- orthorhombic BiSeI [Pnma, #62]: r2SCAN-L ΔHf -0.5 eV per atom; vs measured: formation enthalpy = -27.2 kcal/mol (vapour pressure measurement)
- monoclinic BiVO8Se2 [P2_1/c, #14]: r2SCAN+rVV10, corrected for spin-orbit coupling ΔHf -1.4 eV per atom
- T′-Nd2CuO4 [I4/mmm]: rev-vdW-DF2 ΔHf -2.7 eV per atom
- cubic Tl2O3 (thallium oxide) [Ia-3, #206]: BEEF-vdW ΔHf -0.6 eV per atom; vs measured: formation enthalpy = -390 kJ/mol (298 K, Kubaschewski thermochemical tables)
- Sr(NO3)2 [Pa-3]: r2SCAN+rVV10 ΔHf -1.2 eV per atom; vs measured: formation enthalpy = -975.6 kJ/mol (298 K)
- rhombohedral MnPSe3 [R-3, #148]: HSE ΔHf -0.6 eV per atom
- diaoyudaoite (Al11NaO17): r²SCAN ΔHf -3.2 eV per atom
- hexagonal Ba4Ge3S9Cl2 [P6_3, #173]: vdW-DF-cx ΔHf -1.5 eV per atom
- monoclinic Cu4KAsS4 [P2_1, #4]: GGA-PBEsol ΔHf -0.4 eV per atom
- L12 LuPt3 [Pm-3m]: MS2 ΔHf -1.0 eV per atom
- infinite-layer NiLaO2: optB86b-vdW ΔHf -2.4 eV per atom
- α-BiB3O6 [C2]: HSE06, corrected for spin-orbit coupling ΔHf -2.2 eV per atom
- orthorhombic ZnSeO3 [Pbca, #61]: BLYP ΔHf -1.1 eV per atom; vs measured: ZnSeO3 (phase not stated): formation enthalpy = -155.9 kcal/mol (298 K)
- triclinic InTlP2Se6 [P-1, #2]: r2SCAN0 ΔHf -0.4 eV per atom
- K2ReH9 [P-62m]: BEEF-vdW ΔHf -0.2 eV per atom
- monoclinic NaH3Se2O6 [P2_1/c, #14]: r2SCAN0 ΔHf -1.1 eV per atom; vs measured: formation enthalpy = -1316.6 kJ/mol (single crystal, 298.15 K, solution/reaction calorimetry)
- tetragonal WOCl4 [I4, #79]: r2SCAN+rVV10, corrected for spin-orbit coupling ΔHf -1.4 eV per atom; vs measured: formation enthalpy = -161.7 kcal/mol
- orthorhombic Mn2SiO4 [Pnma, #62]: rVV10 ΔHf -2.1 eV per atom; vs measured: formation enthalpy = -1732.7 kJ/mol, or -2.5655 eV/atom (olivine, 298.15 K)
- SnNb2C MAX phase: r2SCAN, corrected for spin-orbit coupling ΔHf -0.5 eV per atom
- monoclinic LiV3O8 (lithium vanadium oxide) [P2_1/m, #11]: revPBE+D3 ΔHf -2.2 eV per atom
- triclinic Pb2V2O11Se2 [P-1, #2]: vdW-DF3-opt2 ΔHf -1.7 eV per atom
- orthorhombic K2SO4 [Pnma, #62]: MS2 ΔHf -1.9 eV per atom; vs measured: formation enthalpy = -1437.8 kJ/mol (arcanite, 298 K)
- orpiment (As2S3): GGA-PBEsol ΔHf -0.1 eV per atom; vs measured: formation enthalpy = -85.8 kJ/mol (α, orpiment, 298.15 K)
- vacancy-ordered double perovskite Cs2TeBr6 [Fm-3m]: GGA-PBEsol ΔHf -1.1 eV per atom
- hexagonal Bi3TeO9B [P6_3, #173]: HSE ΔHf -1.4 eV per atom
- rhombohedral YbFe2O4 (ytterbium iron oxide) [R-3m, #166]: revPBE ΔHf -1.7 eV per atom
- δ-Ni2Si: LAK ΔHf -0.4 eV per atom; vs measured: formation enthalpy = -34.1 kcal/mol, or -0.493 eV/atom (orthorhombic, 298 K)
- Tl2Ba2CaCu2O8 [I4/mmm]: BEEF-vdW ΔHf -1.5 eV per atom
- trigonal Ba3NiTa2O9 (barium nickel tantalum oxide) [P-3m1, #164]: r2SCANh ΔHf -3.1 eV per atom
- cubic perovskite MnRbF3: PBE+D3 ΔHf -2.6 eV per atom
- MgZn2-type Os2Sc: rev-vdW-DF2 ΔHf -0.4 eV per atom
- orthorhombic ErBiW2O9 (erbium bismuth tungsten oxide) [Pnma, #62]: revTPSS ΔHf -2.3 eV per atom